First-principles data

| Compound | Symmetry | System | Functional | Result | measured |
|---|---|---|---|---|---|
| CdBr2·H2O | Pnma | - | r2SCAN+rVV10 | E_f -1.03 eV/atom | - |
| BaIrAs | P213 | - | anisotropic Eliashberg theory in PBEsol | superconducting critical temperature T_c (anisotropic Migdal–Eliashberg) 0.0 K | - |
| LuAl | Cmcm | - | r2SCAN+rVV10 | E_f -0.42 eV/atom | - |
| Sc2CSb | P6_3/mmc | - | PBEsol | electron-phonon resistivity at 300 K 26.9 μΩ cm | - |
| YNiGe2 | Cmcm | - | r2SCAN | average volume per atom 17.6 Å³ per atom | - |
| mercury indium selenide | P2_1/m | - | HSE06+D3 | average volume per atom 27.1 Å³ per atom | HgIn2Se4 (I-4): volume = 28.00 Å³/atom (diffraction) |
| W3Mn3C | P4/mmm | - | r2SCAN | RMS Fermi velocity v_F,rms 3.41 10⁵ m/s; ω_p↑² − ω_p↓² (↑ majority spin, ↓ minority spin) -2.4 eV² | - |
| Al2CO | Pna21 | - | r2SCAN | net spin moment 0.00 Bohr magnetons per atom | - |
| Ba2In13BiTe2 | Cmcm | - | r2SCAN+rVV10 | average volume per atom 30.4 Å³ per atom | - |
| Th2PbBi | R-3m | - | r2SCAN | average volume per atom 34.2 Å³ per atom | - |
| Y2PBr2 | P-3m1 | - | optB86b-vdW | E_f -1.86 eV/atom | - |
| NdLuO2Br2 | P4/nmm | temperature: 300 | r2SCAN+rVV10 | lattice thermal conductivity along the most conductive direction at 300 K (BTE, r2SCAN) 5.41 W m⁻¹ K⁻¹; κ_L (avg., isotopically pure, 300 K, r2SCAN-BTE) 3.81 W m⁻¹ K⁻¹; four-phonon contribution to the total scattering rate of heat-carrying phonons at 300 K (BTE, r2SCAN) 14 %; r2SCAN BTE mean free path Λ_50 at 50% thermal conductivity accumulation at 300 K 6.9 nm | - |
| PaO(IO4) | Pna2_1 | - | PBEsol, of the electrons alone, at long wavelengths | index of refraction (n) 2.472; optical birefringence 0.185 | - |
| Bi2GaReO8 | Pm | - | r2SCAN | calculated density 7.22 g/cm³; cohesive energy of the solid 4.77 eV/atom | - |
| vacancy-ordered double perovskite Cs2SnBr6 | Fm-3m | - | r2SCAN+rVV10 | average volume per atom 34.8 Å³ per atom | - |
| CsYCdSe3 | Cmcm | - | HSE06 | calculated minimum direct band gap 3.10 eV | optical gap = 2.54 eV (for light along the 11.1 Å axis, at an unstated temperature, by optical absorption, on a single crystal) |